Computed values

Formula, Symmetry, System, Theory, Remark, Result, experiment
rhombohedral BaNi12Be6, No. 166, -, DFT-r2SCAN, -, net magnetic moment μ 0.00 μ_B/atom, -
monoclinic Tb2Mo2C3, No. 12, -, DFT-r2SCAN, 4f moments left out, net magnetic moment μ 0.00 μ_B/atom, -
tetragonal CeFe2Si2, No. 139, -, DFT-r2SCAN, -, highest magnetic moment on any atom 2.70 Bohr magnetons; J_s 0.84 T; absolute spin polarisation at the Fermi level 49 %; energy of the lowest non-ferromagnetic order relative to the ferromagnetic state 17 meV per magnetic atom, -
monoclinic ScOF, P21/c, -, DFT-HSE06, -, theoretical E_g (direct) 6.55 eV, -
rhombohedral Ac3SbSe3, No. 161, -, r²SCAN+rVV10, -, volume 31.0 Å^3/atom, -
tetragonal AcPt2Pb2, No. 139, -, DFT-PBE, -, volume 26.0 Å^3/atom, -
orthorhombic YScGe3S, No. 63, -, DFT-r2SCAN, -, net magnetic moment μ 0.00 μ_B/atom, -
rhombohedral BaTiF6, No. 166, -, DFT (LDA), -, volumetric mass density 4.67 g/cm^3, -
tetragonal Cd2Al2S5, No. 81, -, r²SCAN+rVV10, -, volumetric mass density 3.51 g/cm^3; energy above the convex hull of competing phases 48 meV/atom; cohesive energy 3.86 eV per atom, -
tetragonal CsRh2Ge2, No. 139, -, DFT-r2SCAN, -, volume 25.2 Å^3/atom, -
cubic FeTiTe(100) slab, No. 216, nonmagnetic calculation, r²SCAN+rVV10, -, surface energy γ 2.21 J m-2, -
hexagonal HgNbS2, No. 187, -, DFT-PBE, -, theoretical band-gap energy 0.00 eV, -
Sb in Ir at 745 °C and −0.3 GPa, -, -, LDA, positive pressure is hydrostatic tension, vacancy-impurity binding energy E_B 0.523 eV; solute relaxation volume Ω_rel 4.91 Å^3; attempt frequency Γ_0 2.29 THz; log₁₀ solute diffusivity (cm²/s) -20.28, -
rock-salt TiN, No. 225, -, DFT-r2SCAN, -, volume 9.5 Å^3/atom, volume = 9.51 Å³/atom (diffraction)
TiRh, P4/mmm, -, r²SCAN+rVV10, -, formation enthalpy -0.79 eV per atom, "TiRh (phase not stated): formation enthalpy = -143 kJ/mol (calorimetry at 1400 K, high-temperature mixing calorimetry)"
hexagonal EuNiP, No. 187, -, DFT-r2SCAN, -, volume 18.5 Å^3/atom, -